Task: estimate the rev-vdW-DF2 result for Te2I (C2/m).
Answer: computed E_gap 0.38 eV
Measurements on Te2I (phase not stated) find a band gap of 0.69 eV (single crystal, thermal gap from conductivity, electrical conductivity vs temperature).

Q: What does r2SCAN+rVV10 give for the (111) surface of CsFe(CN)3 (Fm-3m) (no spin)?
A: The surface energy is 1.22 J m-2.

Task: estimate the VASP (r2SCAN) result for GaP:Mg ([Mg] = 5×10¹⁶ cm⁻³, ε = +0.28%) (remark: the next with an even envelope).
Answer: energy gap to the next level 15.8 meV

Task: estimate the r2SCAN+rVV10 result for CaBi2O6 (P-31m).
Answer: magnetization M 0.00 μ_B/atom

Q: What does r2SCAN give for NaPdH (P4/mmm, #123)?
A: The magnetization M is 0.00 μ_B/atom.

Q: What does r2SCAN give for sodium tantalum oxide (R-3, #148)?
A: The volume is 12.8 Å^3/atom.
Measurements on NaTaO3 (Pnma) find a volume of 11.74 Å³/atom (diffraction).

Q: What does HSE06 give for PbGeS3 (P2_1/c, #14)?
A: The computed lowest direct bandgap is 2.88 eV.
In experiments on it, the band gap is 2.4 eV (monoclinic).

Q: What does r2SCAN give for NaLi2As (P6_3/mmc, #194)?
A: The magnetization M is 0.00 μ_B/atom.

Q: What does r2SCAN+rVV10 give for the (001) surface of CaIr2Ge2 (I4/mmm, #139) (another cut)?
A: The surface energy is 1.25 J m-2.

Q: What does HSE (33% exact exchange) defect and phase energies in mass action give for 10^16 cm⁻³ Li-doped ZnTe from growth at 570 °C and anion share 1?
A: The log₁₀(solubility/cm⁻³) is 19.17 and the supersaturation of the dopant is -0.843 eV.

Q: What does PBEsol, harmonic give for ordered W0.25Mo1.75N3 (Cm, #8)?
A: The minimum PBEsol ω_opt at Γ (< 0 if imaginary) is 139 cm⁻¹, the ω_max(Γ) (PBEsol, no NAC) is 1147 cm⁻¹, the lowest phonon frequency at cell-doubling q-points (PBEsol, negative if imaginary) is 84 cm⁻¹, the largest imaginary phonon frequency from PBEsol (shown as negative, 0 if none) is 0 cm⁻¹, the highest phonon frequency calculated with PBEsol is 1148 cm⁻¹ and the average phonon frequency (PBEsol) is 482 cm⁻¹.

Q: What does r2SCAN+rVV10 give for the (110) surface of Cu3Au-type NaPb3?
A: The work function is 3.76 eV.